1. Hg6PAs3 (R-3m): LDA enthalpy of formation 0.32 eV per atom
2. orthorhombic ordered InSe₀.₅S₀.₅ (Pnma): LDA (remark: doubtful: it includes the strain energy of another functional's geometry) enthalpy of formation -0.53 eV per atom
3. monoclinic ordered TiGe₀.₂₅Si₁.₇₅ (C2): LDA (remark: doubtful: it includes the strain energy of another functional's geometry) enthalpy of formation -0.64 eV per atom
4. tetragonal Al₂TiV (P4/mmm): GGA-PBE enthalpy of formation -0.31 eV per atom
5. trigonal In₈S₂Se₃Te₃ (P3m1): LDA (remark: doubtful: it includes the strain energy of another functional's geometry) enthalpy of formation -0.40 eV per atom
6. ScB5P6 (Amm2): PBE+D3(BJ) enthalpy of formation 0.19 eV per atom
7. TiCoGe (P-62m): r²SCAN (remark: doubtful: it includes the strain energy of another functional's geometry) enthalpy of formation -0.55 eV per atom
8. LiNbO3-type NiO₃Ti: r²SCAN enthalpy of formation -2.51 eV per atom; vs observed: NiO3Ti (R-3): formation enthalpy = -1202.4 kJ/mol, or -2.4924 eV/atom (298 K)
9. trigonal GaIn₂N₃ (P3m1): r²SCAN+D4 enthalpy of formation -0.26 eV per atom
10. TaFeGe (P-62m): PBE+rVV10L (remark: doubtful: it includes the strain energy of another functional's geometry) enthalpy of formation -0.28 eV per atom
11. tetragonal Au₂FeNi (P4/mmm): r²SCAN (remark: not the ground state; doubtful: it includes the strain energy of another functional's geometry) enthalpy of formation 0.13 eV per atom
12. tetragonal CaO₆SrZr₂ (P4/mmm): MACE-MPA-0+D3(BJ) (machine-learned potential) enthalpy of formation -3.36 eV per atom
13. cubic Al₂Ru (Fm3̄m): PET-OMat-S (machine-learned potential) enthalpy of formation -0.32 eV per atom
14. orthorhombic ordered Zr₀.₁₂₅Hf₀.₈₇₅Si (Cmmm): GGA-PBE (remark: doubtful: it includes the strain energy of another functional's geometry) enthalpy of formation -0.47 eV per atom
15. rhombohedral B₂O₆PbSi (R3̄): GGA-PBEsol (remark: doubtful: it includes the strain energy of another functional's geometry) enthalpy of formation -2.28 eV per atom
16. monoclinic Al₂GaInO₆ (Cm): PBE+D4 (remark: doubtful: it includes the strain energy of another functional's geometry) enthalpy of formation -2.37 eV per atom
17. orthorhombic ordered SnS₀.₈Se₀.₂ (Immm): MACE-MPA-0 (machine-learned potential) enthalpy of formation -0.41 eV per atom
18. tetragonal NbO₄Y (P4/nbm): GGA-PBEsol enthalpy of formation -3.24 eV per atom
19. cubic F₆Rb₂TlW (Fm3̄m): PET-MAD-S 1.6 (machine-learned potential) enthalpy of formation -2.33 eV per atom
20. rhombohedral AsClCuIn (R3m): LDA enthalpy of formation -0.16 eV per atom
21. trigonal HfIn₂MgO₆ (P3̄m1): r²SCAN enthalpy of formation -2.43 eV per atom
22. In3Li5O4 (P2): SevenNet-l3i5 (machine-learned potential) enthalpy of formation -1.31 eV per atom
23. HfZrSi2O8 (I-4): LAK (remark: doubtful: it includes the strain energy of another functional's geometry) enthalpy of formation -3.42 eV per atom
24. Al3SbAs2 (P3m1): GGA-PBE enthalpy of formation -0.35 eV per atom
25. CsCl-type PtSc: LDA enthalpy of formation -1.23 eV per atom; vs observed: formation enthalpy = -209.6 kJ/mol
26. trigonal ReSe₄Sn (P3̄m1): GGA-PBE (remark: doubtful: it includes the strain energy of another functional's geometry) enthalpy of formation -0.10 eV per atom
27. hexagonal LiO₂Sc (P6₃/mmc): vdW-DF-C09 enthalpy of formation -3.10 eV per atom
28. CdMg3O4 (P3m1): r²SCAN (remark: doubtful: it includes the strain energy of another functional's geometry) enthalpy of formation -2.40 eV per atom
29. CdMgHg2STe3 (Amm2): GGA-PBE enthalpy of formation -0.42 eV per atom
30. trigonal S₂SeTeV₂ (P3m1): GGA-PBE (remark: doubtful: it includes the strain energy of another functional's geometry) enthalpy of formation -0.72 eV per atom
31. monoclinic B₈N₇P (Pm): r²SCAN (remark: doubtful: it includes the strain energy of another functional's geometry) enthalpy of formation -0.96 eV per atom
32. Fe6Co5Mn (Pmmm): GGA-PBEsol enthalpy of formation 0.01 eV per atom